Computed values

In experiments on MnFeB2 (alloy, Pnma), the saturation moment per atom is 0.6816 μB (magnetometry). Calculations on MnFeB2 [Pmn21, #31] with TPSS yield a magnetic moment of 0.8 μB/atom.

Calculations on Sn2Mn3V3 [P-6m2, #187] with DFT (PBE) yield a magnetic moment of 0.4 μB/atom.

With PBEsol+U, we obtain for a free-standing 2D crystal of NiClBr (two layers, parallel, Cl over Ni) a magnetic moment of 0.7 μB/atom.

With DFT (PBEsol), we obtain for Tl4EuSr [P-6m2, #187] (1 + 1 superlattice) a magnetic moment of 1.2 μB/atom.

With PBE+D3(BJ), we obtain for a free-standing 2D crystal of VSSe (two layers, turned 180°, Se over V) a magnetic moment of 0.2 μB/atom.

With r2SCAN+rVV10, we obtain for a sheet of FeBr2 (two layers, turned 180°, Br over Br) a magnetic moment of 1.3 μB/atom.

Calculations on MnSrO3 [P63/mmc, #194] with DFT-LDA yield a magnetic moment of 0.6 μB/atom.

Calculations on Zn4Ni3Mn [P4/mmm, #123] with DFT (PBE) yield a magnetic moment of 0.4 μB/atom.

As measured, GaMn3C (Pm-3m) has a saturation moment per atom of 0.6622 μB (powder, in a saturating field, 4.2 K, high-field magnetisation). Calculations on antiperovskite GaMn3C with r2SCAN meta-GGA yield a magnetic moment of 1.3 μB/atom.

Calculations on Ni2PdFe [Pmm2, #25] with AM05 yield a magnetic moment of 1.2 μB/atom.

Calculations on Ni2Pt3CoFe2 [Pmm2, #25] with DFT (PBE) yield a magnetic moment of 1.3 μB/atom.

Experimentally, AlCo2Ti (Fm-3m) has a saturation moment per atom of 0.177 μB (at 4.2 or 5 K). Calculations on AlCo2Ti [P4/mmm, #123] with PW91 yield a magnetic moment of 0.2 μB/atom.